Relaxed structures from a DFT study of Re on Ti's site in TiO2 (I41/amd)

They can include metastable forms and reference structures, such as a clean host or a free molecule. Learned potentials proposed many of the starting structures, and made any amorphous part.

A periodic cell (O96ReTi47, charge +2, atomic moments summing to 1 μB), relaxed in r2SCAN with forces of up to 0.26 eV/Å left:
144
Lattice="0 -7.5551 9.58 0 7.5551 9.58 -11.3326 -7.5551 0" pbc="T T T"
O -3.763 -2.829 0.788
Ti -7.488 -4.723 1.16
O -5.647 -4.72 1.595
O -1.882 -0.91 1.594
O -7.532 -4.721 3.177
O -3.765 -4.722 3.177
O 0.001 -0.953 3.182
O -3.774 -0.939 3.178
Ti -9.439 -8.498 3.588
Ti -5.622 -4.723 3.602
Ti -1.892 -0.946 3.586
Ti -9.327 -4.723 3.659
O -9.459 -6.604 4
O -5.66 -6.611 3.993
O -5.659 -2.834 3.992
O -1.89 -2.834 3.991
O -1.871 0.947 4
O -9.444 -8.498 5.576
O -9.427 -4.722 5.597
O -5.669 -4.723 5.573
O -1.893 -4.726 5.573
O -5.668 -0.945 5.571
O -1.894 -0.947 5.576
O -1.91 2.832 5.598
Ti -9.415 -10.386 5.974
Ti -9.442 -6.627 5.998
Ti -5.677 -6.615 5.981
Ti -9.442 -2.814 5.992
Ti -5.679 -2.829 5.978
Ti -1.923 -2.838 5.97
Ti -5.657 0.939 5.979
Ti -1.894 0.924 5.994
O -7.56 -6.615 6.394
O -3.785 -6.613 6.384
O -7.56 -2.83 6.392
O -3.787 -2.833 6.384
O -0.003 -2.833 6.379
O -3.775 0.941 6.393
O -0.002 0.943 6.401
O 0 4.723 6.4
O -9.439 -10.394 7.963
O -9.451 -6.633 7.978
O -5.672 -6.612 7.97
O -1.895 -6.604 7.963
O -9.451 -2.813 7.977
O -5.673 -2.833 7.97
O -1.897 -2.84 7.963
O -5.662 0.944 7.97
O -1.883 0.923 7.978
O -1.883 4.742 7.978
Ti -0.005 -2.835 8.286
Ti -7.548 -10.383 8.373
Ti -7.551 -6.616 8.384
Ti -3.787 -6.616 8.373
Ti -7.554 -2.833 8.382
Ti -3.791 -2.825 8.372
Ti -7.544 0.936 8.373
Ti -3.781 0.944 8.383
Ti -0.001 0.94 8.368
Ti -0.001 4.729 8.369
O -7.55 -8.504 8.784
O -3.781 -8.495 8.784
O -7.569 -4.724 8.782
O -3.795 -4.721 8.779
O -0.002 -4.72 8.784
O -0.001 -0.985 8.824
O -7.552 -0.944 8.784
O -3.783 -0.946 8.784
O -3.764 2.835 8.783
O 0 2.834 8.791
O -0.001 6.652 8.822
O -7.558 -10.394 10.363
O -7.571 -6.615 10.368
O -3.78 -6.607 10.363
O 0 -6.515 10.429
O 0 -2.929 10.436
O -7.571 -2.833 10.367
O -3.779 -2.836 10.362
O -7.552 0.947 10.362
O -3.763 0.944 10.368
O -0.002 0.943 10.379
O 0 4.727 10.378
Ti -3.846 -4.722 10.739
Ti -7.551 -8.504 10.771
Ti -3.782 -8.496 10.771
Ti -7.577 -4.726 10.76
Ti -11.331 -1.005 10.787
Ti -7.55 -0.946 10.77
Ti -3.783 -0.943 10.77
Ti -0.001 -0.875 10.788
Ti -3.757 2.837 10.761
Ti -0.001 2.837 10.775
Re 0.001 -4.718 10.853
O -9.431 -12.282 11.181
O -9.451 -8.532 11.174
O -5.667 -8.5 11.174
O -9.455 -4.721 11.177
O -5.686 -4.723 11.174
O -1.901 -4.726 11.181
O -1.883 -0.978 11.175
O -9.45 -0.911 11.175
O -5.666 -0.945 11.174
O -1.879 2.835 11.177
O -0.001 -4.724 12.744
O -7.559 -8.505 12.758
O -7.568 -4.722 12.757
O -3.801 -4.722 12.757
O -7.558 -0.94 12.757
O -3.774 -0.95 12.758
O -0.001 -0.934 12.762
O 0 2.834 12.758
Ti -9.44 -8.499 13.167
Ti -5.667 -8.499 13.164
Ti -9.451 -4.72 13.171
Ti -5.711 -4.721 13.181
Ti -2.007 -4.723 13.241
Ti -5.666 -0.944 13.165
Ti -1.893 -0.946 13.169
Ti -1.882 2.831 13.172
O -9.462 -10.391 13.579
O -9.441 -6.61 13.57
O -5.672 -6.61 13.572
O -9.441 -2.831 13.57
O -5.672 -2.833 13.573
O -1.871 -2.841 13.579
O -1.889 0.942 13.57
O -9.442 -8.497 15.156
O -9.443 -4.718 15.153
O -5.666 -4.722 15.153
O -5.668 -0.945 15.151
O -1.892 -0.947 15.156
Ti -9.414 -6.606 15.55
Ti -5.656 -2.829 15.561
Ti -1.891 -2.819 15.578
Ti -1.918 0.941 15.554
O -7.548 -6.612 15.964
O -7.548 -2.832 15.964
O -3.774 -2.829 15.974
O 0.001 0.946 15.959
O -9.438 -6.603 17.543
O -5.662 -2.833 17.55
Ti -11.329 -6.606 17.87
Ti -3.783 -2.828 17.963
O -7.538 -4.724 18.359

A periodic cell (O48ReTi23, charge +3), relaxed in HSE06 with forces of up to 0.12 eV/Å left:
72
Lattice="0 0 9.58 -7.5551 7.5551 0 -9.4438 -1.8888 4.79" pbc="T T T"
Ti -3.884 2.849 1.163
Ti -7.539 6.505 1.231
O -5.676 2.844 1.601
O -9.431 6.64 1.617
O -3.751 2.829 3.14
O -7.554 2.792 3.169
O -11.319 6.594 3.173
O -7.553 6.559 3.177
Ti -9.466 2.915 3.505
Ti -5.649 -0.955 3.596
Ti -5.692 2.829 3.618
Ti -9.443 6.633 3.568
O -5.616 0.942 4.007
O -1.847 0.944 4.014
O -13.214 4.721 4.012
O -9.44 4.695 4.045
O -5.652 4.708 4.012
O -9.44 0.946 4.08
O -9.448 -0.852 5.614
O -5.681 -0.939 5.572
O -9.445 2.741 5.621
O -13.217 2.828 5.573
O -5.696 2.819 5.568
O -9.456 6.621 5.582
Re -9.443 0.947 5.987
Ti -5.559 0.928 5.955
Ti -1.87 0.963 5.989
Ti -13.22 4.721 5.988
Ti -5.678 4.708 5.988
Ti -9.459 4.832 6.022
O -7.648 0.939 6.355
O -3.769 0.947 6.391
O -11.24 0.95 6.359
O -15.116 4.741 6.403
O -11.327 4.714 6.402
O -7.569 4.708 6.409
O -9.442 0.938 7.895
O -5.692 0.939 7.931
O -1.887 0.966 7.961
O -13.22 4.714 7.962
O -5.677 4.725 7.965
O -9.445 4.758 7.968
Ti -3.756 0.948 8.406
Ti -15.1 4.702 8.379
Ti -11.344 4.74 8.38
Ti -7.558 4.698 8.36
Ti -7.476 0.923 8.47
Ti -11.415 0.961 8.466
O -7.564 -0.947 8.801
O -11.309 2.832 8.804
O -7.58 2.832 8.804
O -3.812 2.833 8.797
O -11.336 6.622 8.8
O -7.549 6.635 8.832
O -11.359 0.948 10.358
O -7.545 0.94 10.357
O -3.765 0.958 10.357
O -15.115 4.714 10.363
O -11.341 4.731 10.361
O -7.556 4.714 10.374
Ti -7.504 -0.999 10.779
Ti -7.569 2.816 10.777
Ti -11.381 2.883 10.775
Ti -11.32 6.622 10.777
O -9.439 -0.958 11.199
O -5.659 -0.939 11.194
O -13.23 2.84 11.194
O -9.449 2.865 11.198
O -7.553 -0.935 12.754
O -11.332 2.81 12.754
Ti -9.426 -1.027 13.09
Ti -13.24 2.845 13.174

A periodic cell (O48ReTi23, charge +2, net moment 1 μB), relaxed in HSE06 with forces of up to 0.29 eV/Å left:
72
Lattice="0 0 9.58 -7.5551 7.5551 0 -9.4438 -1.8888 4.79" pbc="T T T"
Ti -3.83 2.842 1.152
Ti -7.541 6.53 1.211
O -5.671 2.841 1.604
O -9.427 6.634 1.62
O -7.55 2.817 3.167
O -3.783 2.826 3.166
O -11.313 6.582 3.171
O -7.551 6.571 3.183
Ti -9.46 2.824 3.506
Ti -5.642 -0.959 3.591
Ti -5.699 2.839 3.604
Ti -9.434 6.601 3.578
O -9.437 0.946 4.012
O -5.636 0.941 4.005
O -1.869 0.931 4.015
O -13.21 4.719 4.008
O -5.655 4.719 4.009
O -9.437 4.668 4.063
O -5.651 -0.947 5.565
O -9.442 -0.829 5.648
O -13.235 2.834 5.565
O -5.68 2.829 5.564
O -9.443 6.611 5.584
O -9.438 2.715 5.658
Ti -5.607 0.933 5.944
Ti -1.888 0.969 5.984
Ti -13.216 4.721 5.986
Ti -5.674 4.715 5.983
Ti -9.449 4.817 6.003
Re -9.441 0.949 6.082
O -11.334 0.946 6.393
O -7.545 0.935 6.394
O -3.765 0.942 6.396
O -11.32 4.698 6.402
O -7.564 4.711 6.41
O -15.114 4.754 6.403
O -9.438 0.937 7.941
O -5.649 0.941 7.958
O -1.88 0.95 7.959
O -13.215 4.714 7.958
O -9.436 4.748 7.974
O -5.674 4.738 7.962
Ti -11.447 0.944 8.435
Ti -7.43 0.935 8.437
Ti -3.734 0.935 8.392
Ti -15.102 4.715 8.376
Ti -11.332 4.723 8.378
Ti -7.556 4.73 8.372
O -7.542 -0.943 8.8
O -11.321 2.824 8.8
O -7.551 2.843 8.803
O -3.785 2.833 8.795
O -11.321 6.609 8.798
O -7.543 6.66 8.848
O -11.365 0.943 10.359
O -7.53 0.944 10.358
O -3.77 0.946 10.353
O -15.119 4.722 10.361
O -11.329 4.722 10.359
O -7.557 4.726 10.374
Ti -7.508 -0.981 10.775
Ti -7.541 2.813 10.767
Ti -11.371 2.868 10.772
Ti -11.317 6.618 10.771
O -9.434 -0.926 11.201
O -5.65 -0.942 11.188
O -13.23 2.842 11.187
O -9.445 2.83 11.198
O -7.537 -0.951 12.748
O -11.339 2.827 12.747
Ti -9.416 -0.935 13.096
Ti -13.235 2.845 13.17

A periodic cell (O48ReTi23, charge +1, net moment 2 μB), relaxed in HSE06:
72
Lattice="0 0 9.58 -7.5551 7.5551 0 -9.4438 -1.8888 4.79" pbc="T T T"
Ti -3.807 2.842 1.163
Ti -7.55 6.587 1.201
O -5.68 2.845 1.614
O -9.442 6.618 1.617
O -7.563 2.824 3.171
O -3.808 2.828 3.189
O -11.325 6.6 3.172
O -7.557 6.6 3.173
Ti -9.463 2.83 3.543
Ti -5.651 -0.955 3.591
Ti -5.711 2.841 3.603
Ti -9.44 6.601 3.586
O -9.443 0.944 4.014
O -5.662 0.944 4.011
O -1.878 0.936 4.01
O -13.215 4.721 4.004
O -9.444 4.693 4.028
O -5.677 4.727 4.008
O -5.651 -0.95 5.561
O -9.444 -0.901 5.601
O -13.247 2.839 5.561
O -9.447 2.791 5.602
O -5.667 2.84 5.565
O -9.447 6.602 5.572
Ti -5.638 0.938 5.954
Ti -1.893 0.943 5.983
Ti -13.222 4.722 5.985
Ti -9.451 4.747 5.992
Ti -5.677 4.721 5.984
Re -9.446 0.945 6.072
O -11.39 0.948 6.416
O -7.5 0.946 6.418
O -3.766 0.94 6.405
O -15.111 4.739 6.405
O -11.332 4.713 6.404
O -7.558 4.729 6.407
O -9.445 0.94 7.924
O -5.634 0.94 7.981
O -1.879 0.941 7.961
O -13.22 4.715 7.964
O -9.441 4.718 7.962
O -5.673 4.722 7.963
Ti -11.462 0.943 8.424
Ti -7.424 0.94 8.422
Ti -3.731 0.933 8.392
Ti -15.106 4.719 8.376
Ti -11.335 4.721 8.378
Ti -7.557 4.729 8.376
O -7.548 -0.937 8.796
O -11.328 2.823 8.797
O -7.552 2.84 8.8
O -3.77 2.832 8.801
O -11.311 6.603 8.797
O -7.547 6.637 8.818
O -11.367 0.94 10.359
O -7.537 0.948 10.358
O -3.788 0.938 10.354
O -15.116 4.729 10.356
O -11.338 4.717 10.356
O -7.565 4.732 10.363
Ti -7.528 -0.963 10.775
Ti -7.549 2.833 10.769
Ti -11.359 2.852 10.775
Ti -11.323 6.614 10.773
O -9.438 -0.929 11.2
O -5.66 -0.945 11.189
O -13.23 2.847 11.189
O -9.45 2.83 11.2
O -7.542 -0.949 12.748
O -11.344 2.826 12.748
Ti -9.422 -0.943 13.126
Ti -13.234 2.841 13.169

A periodic cell (O48ReTi23, net moment 3 μB), relaxed in HSE06 with forces of up to 0.12 eV/Å left:
72
Lattice="0 0 9.58 -7.5551 7.5551 0 -9.4438 -1.8888 4.79" pbc="T T T"
Ti -3.787 2.842 1.187
Ti -7.557 6.606 1.206
O -5.677 2.837 1.617
O -9.454 6.606 1.619
O -7.55 2.84 3.176
O -3.783 2.837 3.18
O -11.335 6.61 3.173
O -7.556 6.61 3.175
Ti -5.66 -0.952 3.596
Ti -5.668 2.836 3.595
Ti -9.441 2.857 3.568
Ti -9.444 6.614 3.589
O -9.441 0.941 3.978
O -5.664 0.945 4.011
O -1.901 0.941 4.008
O -13.215 4.718 4.006
O -9.448 4.727 4.003
O -5.667 4.724 4.01
O -9.445 -0.99 5.584
O -5.664 -0.949 5.563
O -13.235 2.841 5.563
O -5.66 2.842 5.567
O -9.447 2.884 5.586
O -9.441 6.62 5.567
Re -9.448 0.948 5.988
Ti -5.662 0.945 5.977
Ti -1.901 0.939 5.987
Ti -13.226 4.725 5.987
Ti -9.454 4.73 5.997
Ti -5.674 4.721 5.988
O -11.384 0.945 6.391
O -7.51 0.947 6.392
O -3.773 0.945 6.407
O -15.107 4.716 6.414
O -11.34 4.738 6.412
O -7.55 4.735 6.411
O -9.441 0.941 8
O -5.655 0.936 7.972
O -1.887 0.931 7.964
O -13.218 4.716 7.967
O -9.439 4.71 7.964
O -5.659 4.711 7.964
Ti -11.356 0.943 8.408
Ti -7.521 0.935 8.408
Ti -3.767 0.933 8.387
Ti -15.103 4.715 8.381
Ti -11.333 4.719 8.383
Ti -7.546 4.71 8.379
O -7.54 -0.953 8.801
O -11.336 2.836 8.802
O -7.537 2.831 8.8
O -3.767 2.829 8.801
O -11.321 6.604 8.799
O -7.547 6.601 8.792
O -11.342 0.949 10.355
O -7.558 0.945 10.355
O -3.793 0.939 10.356
O -15.114 4.726 10.363
O -11.341 4.724 10.362
O -7.562 4.718 10.358
Ti -7.544 -0.957 10.778
Ti -7.549 2.842 10.776
Ti -11.351 2.85 10.778
Ti -11.333 6.619 10.777
O -9.445 -0.942 11.201
O -5.67 -0.941 11.194
O -13.224 2.842 11.193
O -9.449 2.843 11.202
O -7.546 -0.959 12.753
O -11.334 2.835 12.752
Ti -9.436 -0.978 13.147
Ti -13.218 2.833 13.171

A periodic cell (O48ReTi23, charge -1), relaxed in HSE06 with forces of up to 0.14 eV/Å left:
72
Lattice="0 0 9.58 -7.5551 7.5551 0 -9.4438 -1.8888 4.79" pbc="T T T"
Ti -3.757 2.839 1.183
Ti -7.548 6.603 1.192
O -5.695 2.829 1.598
O -9.438 6.618 1.625
O -7.568 2.783 3.169
O -3.861 2.862 3.192
O -11.32 6.557 3.172
O -7.567 6.595 3.181
Ti -5.654 -0.939 3.592
Ti -9.441 2.765 3.589
Ti -5.731 2.825 3.603
Ti -9.432 6.567 3.612
O -5.601 0.94 3.983
O -1.941 0.912 4.037
O -13.231 4.713 4.006
O -9.44 4.663 4.045
O -5.708 4.734 4.009
O -9.446 0.937 4.095
O -5.595 -0.973 5.553
O -13.226 2.833 5.568
O -5.603 2.862 5.559
O -9.4 6.578 5.582
O -9.375 -0.931 5.669
O -9.369 2.79 5.674
Ti -5.601 0.945 5.991
Ti -1.86 0.906 6.022
Ti -13.215 4.726 5.986
Ti -9.434 4.681 6.004
Ti -5.665 4.742 5.971
O -7.391 0.934 6.186
Re -9.392 0.928 6.254
O -3.693 0.906 6.42
O -15.095 4.707 6.407
O -11.322 4.682 6.419
O -7.527 4.735 6.415
O -11.414 0.931 6.479
O -5.609 0.947 7.942
O -1.851 0.926 7.995
O -13.215 4.731 7.972
O -9.437 4.716 7.977
O -5.66 4.707 7.975
O -9.608 0.95 8.12
Ti -7.638 0.93 8.119
Ti -3.78 0.927 8.389
Ti -15.107 4.737 8.378
Ti -11.33 4.708 8.39
Ti -7.54 4.707 8.393
Ti -11.528 0.916 8.489
O -7.593 -0.929 8.721
O -7.58 2.83 8.736
O -11.386 2.834 8.834
O -3.753 2.826 8.807
O -11.316 6.594 8.807
O -7.521 6.648 8.83
O -7.548 0.94 10.322
O -7.57 4.706 10.344
O -15.097 4.755 10.335
O -11.388 0.932 10.403
O -3.781 0.927 10.366
O -11.299 4.715 10.375
Ti -7.521 -0.883 10.735
Ti -7.529 2.766 10.717
Ti -11.335 2.854 10.803
Ti -11.313 6.618 10.783
O -9.414 -0.908 11.226
O -5.653 -0.94 11.178
O -9.449 2.786 11.224
O -13.216 2.878 11.207
O -7.524 -0.91 12.742
O -11.335 2.818 12.778
Ti -9.414 -0.915 13.179
Ti -13.228 2.836 13.181

A periodic cell (O48ReTi23, charge +3), relaxed in DD-RSH-CAM with forces of up to 0.14 eV/Å left:
72
Lattice="0 0 9.58 -7.5551 7.5551 0 -9.4438 -1.8888 4.79" pbc="T T T"
Ti -3.888 2.849 1.162
Ti -7.539 6.502 1.233
O -5.673 2.841 1.608
O -9.431 6.635 1.629
O -3.749 2.831 3.127
O -7.552 2.804 3.158
O -11.32 6.598 3.163
O -7.554 6.567 3.168
Ti -9.467 2.913 3.512
Ti -5.651 -0.957 3.595
Ti -5.694 2.832 3.615
Ti -9.445 6.636 3.57
O -5.624 0.944 4.016
O -1.858 0.942 4.025
O -13.216 4.721 4.024
O -5.654 4.709 4.023
O -9.44 0.946 4.079
O -9.442 4.694 4.058
O -5.678 -0.938 5.561
O -9.446 -0.838 5.599
O -9.445 2.726 5.604
O -13.216 2.827 5.562
O -5.691 2.819 5.556
O -9.453 6.618 5.576
Re -9.443 0.946 5.987
Ti -5.555 0.928 5.953
Ti -1.872 0.961 5.989
Ti -13.221 4.721 5.988
Ti -5.675 4.711 5.988
Ti -9.459 4.835 6.023
O -11.225 0.948 6.375
O -7.662 0.941 6.371
O -3.771 0.947 6.398
O -15.117 4.737 6.414
O -11.326 4.715 6.413
O -7.568 4.708 6.42
O -9.443 0.939 7.896
O -5.694 0.939 7.917
O -1.889 0.959 7.949
O -13.221 4.715 7.95
O -5.677 4.726 7.954
O -9.444 4.754 7.959
Ti -3.754 0.945 8.404
Ti -15.098 4.704 8.38
Ti -11.345 4.739 8.382
Ti -7.555 4.696 8.361
Ti -7.477 0.921 8.463
Ti -11.413 0.962 8.461
O -7.559 -0.948 8.814
O -11.318 2.833 8.816
O -7.573 2.834 8.816
O -3.808 2.832 8.807
O -11.337 6.621 8.811
O -7.55 6.637 8.846
O -11.355 0.946 10.346
O -7.544 0.942 10.345
O -3.765 0.958 10.345
O -15.115 4.713 10.353
O -11.338 4.731 10.352
O -7.556 4.716 10.367
Ti -7.503 -0.999 10.779
Ti -7.567 2.818 10.777
Ti -11.383 2.884 10.776
Ti -11.323 6.62 10.777
O -9.441 -0.957 11.211
O -5.658 -0.94 11.204
O -13.23 2.838 11.204
O -9.447 2.859 11.209
O -7.553 -0.941 12.741
O -11.333 2.819 12.741
Ti -9.424 -1.025 13.096
Ti -13.239 2.847 13.173

A periodic cell (O48ReTi23, charge +2, net moment 1 μB), relaxed in DD-RSH-CAM with forces of up to 0.49 eV/Å left:
72
Lattice="0 0 9.58 -7.5551 7.5551 0 -9.4438 -1.8888 4.79" pbc="T T T"
Ti -3.826 2.84 1.155
Ti -7.54 6.52 1.213
O -5.665 2.841 1.614
O -9.425 6.625 1.63
O -7.551 2.822 3.155
O -3.787 2.829 3.16
O -11.316 6.585 3.161
O -7.553 6.578 3.174
Ti -9.461 2.82 3.508
Ti -5.645 -0.958 3.591
Ti -5.702 2.841 3.607
Ti -9.438 6.604 3.578
O -9.438 0.947 3.996
O -5.639 0.943 4.019
O -1.876 0.932 4.024
O -13.212 4.721 4.018
O -5.659 4.722 4.021
O -9.438 4.667 4.076
O -5.652 -0.948 5.554
O -9.441 -0.823 5.635
O -9.438 2.704 5.644
O -13.231 2.833 5.555
O -5.678 2.829 5.555
O -9.442 6.61 5.574
Ti -5.606 0.933 5.947
Ti -1.89 0.968 5.984
Ti -13.215 4.72 5.986
Ti -5.671 4.715 5.984
Ti -9.446 4.821 6.005
Re -9.437 0.947 6.068
O -11.333 0.943 6.409
O -7.541 0.936 6.41
O -3.767 0.94 6.407
O -15.113 4.745 6.414
O -11.317 4.704 6.412
O -7.562 4.716 6.421
O -9.44 0.938 7.933
O -1.884 0.948 7.946
O -13.216 4.716 7.946
O -5.649 0.94 7.952
O -9.437 4.746 7.965
O -5.674 4.738 7.952
Ti -11.453 0.948 8.434
Ti -7.429 0.935 8.436
Ti -3.736 0.936 8.394
Ti -15.101 4.717 8.377
Ti -11.335 4.724 8.378
Ti -7.555 4.729 8.371
O -7.54 -0.941 8.811
O -11.327 2.827 8.81
O -7.547 2.844 8.815
O -3.786 2.834 8.807
O -11.321 6.609 8.809
O -7.545 6.664 8.862
O -11.364 0.941 10.349
O -7.526 0.944 10.348
O -3.768 0.944 10.344
O -15.116 4.72 10.349
O -11.328 4.721 10.347
O -7.555 4.724 10.363
Ti -7.506 -0.982 10.775
Ti -7.537 2.811 10.77
Ti -11.371 2.867 10.771
Ti -11.318 6.616 10.771
O -9.434 -0.929 11.209
O -5.648 -0.946 11.198
O -13.23 2.841 11.197
O -9.442 2.828 11.207
O -7.538 -0.951 12.735
O -11.341 2.831 12.732
Ti -9.417 -0.929 13.097
Ti -13.234 2.847 13.17

A periodic cell (O48ReTi23, charge +1, net moment 2 μB), relaxed in DD-RSH-CAM with forces of up to 0.13 eV/Å left:
72
Lattice="0 0 9.58 -7.5551 7.5551 0 -9.4438 -1.8888 4.79" pbc="T T T"
Ti -3.81 2.841 1.164
Ti -7.551 6.585 1.203
O -5.68 2.844 1.624
O -9.442 6.614 1.627
O -7.562 2.827 3.161
O -3.809 2.829 3.181
O -11.327 6.6 3.162
O -7.557 6.603 3.164
Ti -9.46 2.83 3.545
Ti -5.653 -0.955 3.591
Ti -5.708 2.841 3.603
Ti -9.442 6.601 3.586
O -9.443 0.944 4.012
O -5.663 0.944 4.021
O -1.887 0.937 4.02
O -13.217 4.721 4.015
O -9.444 4.693 4.038
O -5.678 4.727 4.019
O -9.444 -0.899 5.587
O -5.651 -0.95 5.552
O -13.246 2.838 5.552
O -9.447 2.789 5.588
O -5.667 2.84 5.556
O -9.446 6.603 5.562
Ti -5.636 0.939 5.955
Ti -1.894 0.944 5.983
Ti -13.222 4.722 5.985
Ti -9.45 4.75 5.993
Ti -5.675 4.723 5.984
Re -9.446 0.945 6.071
O -11.394 0.948 6.428
O -7.496 0.945 6.429
O -3.766 0.939 6.414
O -15.113 4.736 6.415
O -11.331 4.715 6.414
O -7.558 4.729 6.417
O -9.445 0.94 7.914
O -5.633 0.94 7.972
O -1.88 0.94 7.951
O -13.22 4.717 7.953
O -9.44 4.719 7.953
O -5.671 4.724 7.953
Ti -11.462 0.943 8.421
Ti -7.423 0.94 8.419
Ti -3.733 0.933 8.393
Ti -15.106 4.719 8.377
Ti -11.335 4.721 8.378
Ti -7.554 4.729 8.377
O -7.541 -0.936 8.806
O -11.337 2.822 8.807
O -7.545 2.839 8.81
O -3.771 2.832 8.811
O -11.312 6.603 8.808
O -7.548 6.637 8.828
O -11.369 0.94 10.348
O -7.531 0.948 10.347
O -3.785 0.938 10.345
O -15.114 4.729 10.346
O -11.338 4.716 10.346
O -7.562 4.731 10.353
Ti -7.529 -0.962 10.776
Ti -7.549 2.834 10.77
Ti -11.358 2.851 10.776
Ti -11.326 6.613 10.774
O -9.439 -0.932 11.209
O -5.66 -0.947 11.199
O -13.229 2.846 11.2
O -9.449 2.83 11.209
O -7.545 -0.95 12.738
O -11.342 2.83 12.738
Ti -9.424 -0.943 13.127
Ti -13.232 2.841 13.17

A periodic cell (O48ReTi23, net moment 3 μB), relaxed in DD-RSH-CAM:
72
Lattice="0 0 9.58 -7.5551 7.5551 0 -9.4438 -1.8888 4.79" pbc="T T T"
Ti -3.789 2.838 1.187
Ti -7.556 6.599 1.207
O -5.677 2.836 1.629
O -9.451 6.604 1.628
O -7.555 2.841 3.166
O -3.788 2.836 3.173
O -11.337 6.612 3.164
O -7.557 6.612 3.165
Ti -5.662 -0.95 3.594
Ti -5.671 2.837 3.596
Ti -9.445 2.859 3.566
Ti -9.446 6.615 3.589
O -9.442 0.944 3.978
O -5.667 0.946 4.021
O -1.9 0.945 4.019
O -13.217 4.721 4.018
O -9.447 4.731 4.011
O -5.668 4.726 4.022
O -9.444 -1.002 5.567
O -5.661 -0.95 5.553
O -13.235 2.838 5.555
O -5.659 2.841 5.558
O -9.447 2.891 5.568
O -9.443 6.621 5.556
Re -9.445 0.945 5.988
Ti -5.655 0.944 5.976
Ti -1.896 0.939 5.989
Ti -13.223 4.723 5.988
Ti -9.45 4.734 5.998
Ti -5.671 4.72 5.989
O -11.39 0.946 6.407
O -7.498 0.946 6.408
O -3.768 0.945 6.418
O -15.105 4.715 6.422
O -11.338 4.737 6.421
O -7.547 4.735 6.419
O -9.444 0.942 7.999
O -5.656 0.936 7.964
O -1.889 0.93 7.956
O -13.221 4.717 7.957
O -9.443 4.712 7.954
O -5.662 4.712 7.954
Ti -11.358 0.946 8.408
Ti -7.525 0.938 8.408
Ti -3.77 0.937 8.388
Ti -15.105 4.718 8.38
Ti -11.334 4.722 8.382
Ti -7.549 4.713 8.377
O -7.539 -0.95 8.811
O -11.339 2.838 8.812
O -7.538 2.833 8.81
O -3.768 2.832 8.811
O -11.322 6.606 8.811
O -7.547 6.601 8.801
O -11.343 0.946 10.347
O -7.553 0.942 10.348
O -3.792 0.936 10.347
O -7.56 4.713 10.346
O -15.11 4.723 10.352
O -11.341 4.721 10.351
Ti -7.543 -0.958 10.778
Ti -11.346 2.847 10.778
Ti -7.549 2.839 10.777
Ti -11.332 6.615 10.778
O -9.442 -0.947 11.207
O -5.668 -0.945 11.203
O -13.221 2.842 11.204
O -9.446 2.843 11.207
O -7.55 -0.96 12.743
O -11.338 2.839 12.743
Ti -9.439 -0.975 13.146
Ti -13.222 2.835 13.173

A periodic cell (O48ReTi23, charge -1), relaxed in DD-RSH-CAM with forces of up to 0.13 eV/Å left:
72
Lattice="0 0 9.58 -7.5551 7.5551 0 -9.4438 -1.8888 4.79" pbc="T T T"
Ti -3.765 2.834 1.187
Ti -7.545 6.606 1.191
O -5.699 2.827 1.613
O -9.434 6.615 1.632
O -7.573 2.798 3.16
O -3.868 2.853 3.193
O -11.321 6.569 3.162
O -7.563 6.603 3.171
Ti -5.657 -0.941 3.591
Ti -9.442 2.768 3.596
Ti -5.735 2.826 3.605
Ti -9.433 6.577 3.61
O -5.618 0.938 3.997
O -1.939 0.92 4.044
O -13.227 4.711 4.015
O -9.446 4.677 4.049
O -5.706 4.735 4.019
O -9.442 0.938 4.078
O -5.591 -0.973 5.542
O -5.608 2.858 5.55
O -9.377 -0.939 5.638
O -13.23 2.832 5.56
O -9.372 2.802 5.643
O -9.403 6.583 5.569
Ti -5.592 0.943 5.984
Ti -1.856 0.908 6.02
Ti -13.212 4.723 5.986
Ti -9.429 4.682 6.002
Ti -5.665 4.74 5.971
Re -9.395 0.93 6.241
O -7.38 0.931 6.236
O -3.692 0.911 6.43
O -15.094 4.711 6.415
O -11.321 4.686 6.427
O -7.529 4.735 6.421
O -11.428 0.934 6.498
O -5.597 0.942 7.933
O -1.846 0.928 7.984
O -13.214 4.732 7.96
O -9.437 4.707 7.965
O -5.66 4.706 7.963
O -9.601 0.946 8.106
Ti -7.639 0.93 8.135
Ti -3.776 0.929 8.391
Ti -15.109 4.738 8.377
Ti -11.33 4.708 8.388
Ti -7.542 4.703 8.392
Ti -11.526 0.922 8.482
O -7.588 -0.927 8.739
O -7.578 2.821 8.749
O -11.388 2.833 8.842
O -3.757 2.827 8.821
O -11.31 6.592 8.816
O -7.529 6.636 8.836
O -7.55 0.939 10.329
O -7.561 4.704 10.328
O -15.091 4.751 10.325
O -11.383 0.933 10.393
O -3.779 0.927 10.356
O -11.308 4.716 10.365
Ti -7.524 -0.885 10.744
Ti -7.534 2.767 10.725
Ti -11.334 2.849 10.802
Ti -11.311 6.617 10.782
O -9.413 -0.92 11.231
O -5.65 -0.939 11.189
O -9.451 2.799 11.231
O -13.219 2.869 11.217
O -7.525 -0.926 12.733
O -11.336 2.818 12.766
Ti -9.414 -0.916 13.185
Ti -13.228 2.835 13.181
